- CdSnCuO3 in Pmm2: r2SCAN energy of formation -0.96 eV per atom
- ordered Hf0.5Ti0.5Ge in Pmma, orthorhombic: PBE energy of formation -0.45 eV per atom
- Sn7Si5 in C2, monoclinic: PET-MAD-S 1.6 (machine-learned potential) energy of formation 0.14 eV per atom
- TbCr6Ge6 in P6/mmm, hexagonal: PBE energy of formation -0.19 eV per atom
- MgSn2O3 in P21/m: PBE energy of formation -1.59 eV per atom
- WTaS4, sheet: PBE energy of formation -0.92 eV per atom
- NaSb in P4/mmm: LDA+SOC (remark: doubtful: it includes the strain energy of another functional's geometry) energy of formation -0.33 eV per atom [measured: NaSb (monoclinic, P21/c): formation enthalpy = -15.8 kcal/mol, or -0.343 eV/atom (298 K)]
- Sr2HfNbO6 in P4/mmm: r2SCAN (remark: doubtful: it includes the strain energy of another functional's geometry) energy of formation -3.35 eV per atom
- Cs3ZnCl5 in I4/mcm, tetragonal: PBE (remark: doubtful: it includes the strain energy of another functional's geometry) energy of formation -1.80 eV per atom
- CsCdCl3 (cesium cadmium chloride) in R-3m, rhombohedral: SevenNet-0 (machine-learned potential) energy of formation -1.57 eV per atom [measured: CsCdCl3 (6-layer polytype, P63/mmc): formation enthalpy = -873 kJ/mol (powder, 298.1 K, solution calorimetry)]
- Re2SSe3 in P3m1: MACE-MPA-0 (machine-learned potential) (remark: doubtful: it includes the strain energy of another functional's geometry) energy of formation -0.12 eV per atom
- W3MoN4 in P3m1: PBEsol (remark: doubtful: it includes the strain energy of another functional's geometry) energy of formation -0.24 eV per atom
- MnFeNi6 in P4/mmm, tetragonal: MACE-MPA-0 (machine-learned potential) energy of formation -0.11 eV per atom
- Ta3MoVC5 in R3m: PET-OMat-S (machine-learned potential) energy of formation -0.44 eV per atom
- NbW3Se8 in Pmm2: r2SCAN (remark: doubtful: it includes the strain energy of another functional's geometry) energy of formation -0.69 eV per atom
- InAlO3 in Cc, monoclinic: BLYP energy of formation -2.38 eV per atom